DFT results

| compound | symmetry | case | method | remark | valence band maximum below the vacuum level [eV] | experiment |
|---|---|---|---|---|---|---|
| PbZn2GeO4 | - | sheet | LDA | doubtful | 4.6 | - |
| sodium yttrium sulfide(11-20) surface | R-3m | t_film = 5.9 Å | r²SCAN | - | 4.7 | - |
| Al2GaAs3(100) surface | Imm2 | t_film = 6.1 Å | HSE06@PBE | - | 5.7 | - |
| indium monophosphide | - | (110) film, ~8 Å thick, outermost P replaced by N | PW91 | - | 4.9 | - |
| Zn3Hg2S4Se(11-20) surface | R3m | t_film = 5.9 Å | GGA-PBEsol | - | 5.9 | - |
| BiLaOSe2(100) surface | P4/nmm | t_film = 8.2 Å | GGA-PBEsol | - | 5.0 | - |
| B1 lead sulphide(001) surface | - | t_film = 12.0 Å | GGA-PBEsol | - | 4.4 | PbS (Fm-3m): ionisation energy = 5 eV (photoemission threshold) |
| orthorhombic germanium(II) selenide | - | sheet, 2L | LDA | - | 4.8 | GeSe (orthorhombic (GeS-type, Pnma)): ionisation energy = 5.47 eV (photoemission) |
| SnSiC2(11-20) surface | P3m1 | t_film = 6.7 Å | GGA-PBE | - | 5.1 | - |
| wurtzite indium mononitride(10-10) surface | P6_3mc | t_film = 9.2 Å | GGA-PBE | - | 5.2 | - |
| scotlandite (lead sulphite) | - | (010) face, t_film = 10.8 Å | PBE+rVV10L | - | 6.1 | - |
| Ga2TeSe | R3m | sheet, 3L | r²SCAN | doubtful | 4.7 | - |